{"compound": "orthorhombic CoThCl₆", "space_group": "Pnna, No. 52", "method": "HSE06+D3", "computed band gap [eV]": 4.49}
{"compound": "ZnAl2Se4", "space_group": "I-4", "method": "r2SCAN meta-GGA", "volume [Å³ per atom]": 24.2, "observed": "volume = 23.58 Å³/atom (diffraction)"}
{"compound": "cubic LiCrTe₂", "space_group": "Fd3̄m, No. 227", "method": "r²SCAN+rVV10", "volume [Å³ per atom]": 23.2}
{"compound": "BiGeSe4", "space_group": "Pbcn", "method": "r²SCAN+rVV10", "net moment [μB per atom]": 0.00}
{"compound": "monoclinic NaSr₄Ru₃O₁₂", "space_group": "P2₁/c, No. 14", "method": "r2SCAN meta-GGA", "volume [Å³ per atom]": 12.6}
{"compound": "Al6TeO12", "space_group": "R-3", "system": "(0001) surface", "method": "r2SCAN meta-GGA", "ionization potential [eV]": 7.16}
{"compound": "orthorhombic Ni₂Se₃", "space_group": "Pmmn, No. 59", "method": "the learned potential PET-OMATPES, at its own relaxed structure and not DFT's", "volume in a learned potential, at its own relaxed structure [Å³ per atom]": 22.01, "formation energy in a learned potential, at its own relaxed structures [eV per atom]": -0.207, "energy above rivals in a learned potential, at its own relaxed structures [meV per atom]": 145}
{"compound": "hexagonal Al₂C", "space_group": "P6₃/mmc, No. 194", "system": "non-spin-polarized", "method": "r²SCAN+rVV10", "density [g/cm³]": 2.79, "cohesive energy [eV/atom]": 5.14}
{"compound": "trigonal Li₂Mn₉GeO₁₂", "space_group": "P3m1, No. 156", "method": "r²SCAN+U", "largest atomic moment [μB]": 3.94, "magnetisation [T]": 0.00, "lead of parallel spins over the best other order [meV per magnetic atom]": -143}
{"compound": "hexagonal Ti₆Mo₂Mn₁₁", "space_group": "P6̄m2, No. 187", "method": "r2SCAN meta-GGA", "shear modulus [GPa]": 89, "Young's modulus [GPa]": 205}
{"compound": "cubic VRe₂Mn", "space_group": "Fm3̄m, No. 225", "method": "r2SCAN meta-GGA", "density [g/cm³]": 14.48, "energy above competing phases [meV/atom]": 92, "cohesive energy [eV/atom]": 5.89, "states at Fermi level [per eV per atom]": 0.61}
{"compound": "tetragonal Li₂InAlTe₄", "space_group": "I4̄, No. 82", "system": "light: 450, lifetime: 1, gap: HSE06, bands: semilocal", "method": "a photovoltaic cell's simulation (drift-diffusion, with HSE06's gap and AMSET on r²SCAN's bands)", "cell efficiency under the laser at 450 nm [%]": 58.7, "open-circuit voltage under the laser at 450 nm [V]": 1.89, "short-circuit current per watt under the laser at 450 nm [mA/W]": 358, "fill factor under the laser at 450 nm [%]": 87}
{"compound": "monoclinic Ba₂Cu₂Se₃", "space_group": "C2/m, No. 12", "method": "r2SCAN meta-GGA", "net moment [μB per atom]": 0.00}
{"compound": "orthorhombic Sc₃CoAs₂", "space_group": "Pnma, No. 62", "method": "PBEsol+DMFT at 600 K with a fixed double counting, paramagnetic", "paramagnet's gap by DMFT [eV]": 0.0, "mass enhancement by DMFT": 1.07, "electronic heat capacity coefficient γ by DMFT, per formula unit [mJ/(mol K²)]": 6.2, "largest instantaneous local moment along one axis by DMFT [μB]": 1.38, "paramagnet's largest lasting local moment along one axis by DMFT [μB]": 0.08}
{"compound": "monoclinic ZnTi₂Te₄", "space_group": "Cm, No. 8", "method": "r2SCAN meta-GGA", "bulk modulus [GPa]": 37}
{"compound": "rhombohedral Be₃(BO₃)₂", "space_group": "R3̄c, No. 167", "method": "r2SCAN meta-GGA", "bulk modulus [GPa]": 155}
{"compound": "NiB8", "space_group": "R-3m", "method": "r2SCAN meta-GGA", "density [g/cm³]": 3.89, "energy above competing phases [meV/atom]": 218, "cohesive energy [eV/atom]": 5.86, "states at Fermi level [per eV per atom]": 0.07}
{"compound": "trigonal W₂NiCu", "space_group": "P3̄, No. 147", "method": "r2SCAN meta-GGA", "remark": "the magnetic order is undecided", "net moment [μB per atom]": 0.00}
{"compound": "1T-ZrS₂", "space_group": "P3̄m1, No. 164", "method": "diffusion Monte Carlo on cohesion (with LDA's fixed nodes)", "cohesive energy by diffusion Monte Carlo [eV per atom]": 5.76, "observed": "cohesive energy = 5.98 eV per atom (heats of formation)"}
{"compound": "NaBaP", "space_group": "P63/mmc", "system": "(10-10) surface", "method": "r2SCAN meta-GGA", "surface energy [J/m²]": 0.50}
{"compound": "Cu(SCN)2", "space_group": "P-1", "method": "rev-vdW-DF2", "net moment [μB per atom]": 0.00}
{"compound": "orthorhombic Cu₃Si", "space_group": "Pmmn, No. 59", "method": "r2SCAN meta-GGA", "density [g/cm³]": 7.80, "cohesive energy [eV/atom]": 4.15, "states at Fermi level [per eV per atom]": 0.244}
{"compound": "orthorhombic SbAs", "space_group": "Pnma, No. 62", "method": "r2SCAN meta-GGA", "net moment [μB per atom]": 0.00}
{"compound": "orthorhombic NbGe₂", "space_group": "Fddd, No. 70", "system": "non-spin-polarized", "method": "r2SCAN meta-GGA", "density [g/cm³]": 8.08, "cohesive energy [eV/atom]": 5.02, "states at Fermi level [per eV per atom]": 0.334, "observed": "NbGe2 (CrSi2 type, P6222): density = 8.2 g/cm³ (x-ray density)"}